Calculated properties

DFT-r2SCAN predicts that ordered In<sub>0.25</sub>Ga<sub>0.75</sub>As<sub>0.5</sub>Sb<sub>0.5</sub> (R3m) (-3% biaxial strain in the (11-20) plane) has an a-axis length of 4.176 angstrom, a c-axis lattice parameter of 40.63 angstrom, a crystallographic density D<sub>x</sub> of 5.679 g cm⁻³, an average nearest-neighbor distance of 2.505 angstrom, a shortest center-to-vertex distance in the As coordination polyhedron of 2.413 angstrom and a longest As–neighbour distance in the first coordination sphere of 2.553 angstrom. DFT-r2SCAN predicts that NbAg<sub>3</sub>S<sub>2</sub>Te<sub>2</sub> (C2) has a calculated minimum vertical band gap of 0.706 eV. optB88-vdW predicts that ordered In<sub>0.4</sub>Ga<sub>0.6</sub>As<sub>0.8</sub>Sb<sub>0.2</sub> (R3m) (remark: doubtful: it includes the strain energy of another functional's geometry) has a formation enthalpy of -0.19 eV atom⁻¹. DFT-r2SCAN predicts that antiperovskite Sc3InN (Pm-3m) (-3.6% uniaxial strain along [110], other dimensions held) has a lowest Γ-point phonon frequency excluding acoustic modes (imaginary reported as negative) of 155.1 cm-1. DFT-r2SCAN predicts that CuLa<sub>2</sub>Ge (Fm-3m) has a N(E) within ~0.2 eV of E<sub>F</sub> of 0.888 states/eV per atom, an average band velocity magnitude at E<sub>F</sub> of 2.713 10⁵ m/s, a ħω_p (directional average) of 3.199 eV and an orientation-averaged ρλ product of 19.24 10⁻¹⁶ Ω m². DFT-PBEsol gives K<sub>2</sub>S<sub>2</sub>O<sub>5</sub> (P2<sub>1</sub>/m) (-2.25% biaxial strain in the (001) plane) (remark: without LO-TO splitting) a maximum zone-center phonon frequency (no LO-TO splitting) of 1161 cm-1. DFT-r2SCAN gives ordered Mg<sub>0.25</sub>Zn<sub>0.75</sub>O (P-43m) (at 8 GPa) an average lattice thermal conductivity at 300 K of 29.82 W/mK and a κ<sub>l</sub>,avg (300 K, no isotope scattering) of 32.99 W/mK. LDA (VWN) predicts that GaAuCa<sub>4</sub> (P4/mmm) has a N(E) within ~0.2 eV of E<sub>F</sub> of 0.747 states/eV per atom. EV93 gives Cs4HFBr2 (P2/m) (remark: doubtful) a reciprocal of the direction-averaged inverse hole effective mass of 2.830 m_0. DFT-PBEsol gives CuNi<sub>2</sub>Co (R-3m) a K<sub>0</sub> of 216 GPa. HISS predicts that Ag<sub>5</sub>W (R32) has a N(E) within ~0.2 eV of E<sub>F</sub> of 0.478 states/eV per atom, a shear modulus (VRH average) of 35.58 GPa, a Hill-averaged Young's modulus of 97.52 GPa, an elastic tensor component C<sub>11</sub> of 225.3 GPa, an elastic tensor component C<sub>12</sub> of 112.9 GPa and an elastic tensor component C<sub>13</sub> of 68.76 GPa. DFT (LDA) gives Hg5S2Te3 (I-4m2) an average volume per atom of 29.9 A^3/atom. DFT (LDA) predicts that GaFe<sub>2</sub>Y<sub>2</sub> (Immm) has a net spin moment of 0.39 μ_B/atom. GAM gives AgBSe<sub>2</sub> (C2/m) a formation enthalpy of 0.09 eV atom⁻¹. revPBE0 gives ZrSrN<sub>2</sub> (R-3m) a calculated energy band gap of 1.87 eV. DFT-r2SCAN predicts that Au2GaBS4 (I-4) has a reciprocal of the direction-averaged inverse hole effective mass of 0.754 m_0. B3LYP gives ordered CsPbI<sub>2</sub>Cl<sub>0.5</sub>Br<sub>0.5</sub> (Amm2) a calculated energy band gap of 2.66 eV. DFT-r2SCAN predicts that ordered BaTeSe<sub>0.5</sub>S<sub>0.5</sub> (P1) has a formation enthalpy of -1.50 eV atom⁻¹. MACE-MPA-0 (machine-learned potential) gives Co<sub>4</sub>NiNb (F-43m) a shear modulus (VRH average) of 93.70 GPa, a Hill-averaged Young's modulus of 249.0 GPa, an elastic tensor component C<sub>11</sub> of 355.2 GPa, an elastic tensor component C<sub>12</sub> of 186.0 GPa, an elastic tensor component C<sub>44</sub> of 100.3 GPa and a Voigt-Reuss-Hill Poisson ratio ν<sub>VRH</sub> of 0.329. DFT-r2SCAN gives Zn<sub>5</sub>Ni<sub>4</sub>Ir (P4/mmm) an average volume per atom of 12.0 A^3/atom. DFT-HSE06 gives MoTiNb<sub>2</sub> (Fm-3m) a calculated energy band gap of 0.00 eV. DFT (LDA) predicts that ordered KAl<sub>0.5</sub>Ga<sub>0.5</sub>Te<sub>2</sub> (I-42m) has a formation enthalpy of -0.78 eV atom⁻¹. PET-MAD-S 1.6 (machine-learned potential) predicts that In<sub>2</sub>Pd (I4/mcm) has a K<sub>0</sub> of 70 GPa. N12 gives ordered Cd<sub>0.2</sub>Hg<sub>0.8</sub>Se (I-4) an elastic tensor component C<sub>44</sub> of 22.75 GPa, a Voigt-Reuss-Hill Poisson ratio ν<sub>VRH</sub> of 0.352, a polycrystalline longitudinal sound velocity of 3.003 km s⁻¹, a polycrystalline shear wave velocity of 1.435 km s⁻¹ and a θ<sub>D</sub>^el of 155.8 K. rSCAN predicts that ordered PbMgS<sub>0.5</sub>TeSe<sub>0.5</sub> (Amm2) has a formation enthalpy of -0.84 eV atom⁻¹. SOGGA gives W<sub>3</sub>Te<sub>4</sub> (P6<sub>3</sub>/m) (-1.5% uniaxial strain along [1-100]) an average volume per atom of 22.7 A^3/atom. DFT-HSE06 predicts that AgCNS (C2/c) (+1.5% shear strain between [010] and [100]) has a calculated energy band gap of 3.54 eV. In experiments on AgCNS (C2/c), the band gap is 3.4 eV (powder, nanostructure, diffuse reflectance). DFT-HSE06 predicts that Cu<sub>3</sub>Sr<sub>2</sub>Ge (R-3m) has a calculated energy band gap of 0.00 eV. DFT-PBEsol predicts that ordered MgGeP<sub>0.5</sub>As<sub>1.5</sub> (C2) (remark: doubtful) has a mean clamped-ion dielectric constant of 11.53 and a n<sub>avg</sub> (long-wavelength limit, mean over directions) of 3.396. DFT (LDA) gives ordered In<sub>0.8</sub>Al<sub>0.2</sub>P<sub>0.8</sub>Sb<sub>0.2</sub> (Imm2) (remark: doubtful: the gap is so narrow that the bands may be inverted) a reciprocal of the direction-averaged inverse hole effective mass of 0.103 m_0. rVV10 predicts that Zr3InN (Pm-3m) has a formation enthalpy of -0.85 eV atom⁻¹. WC predicts that RbBaBi (P4/nmm) has a calculated minimum vertical band gap of 0.533 eV.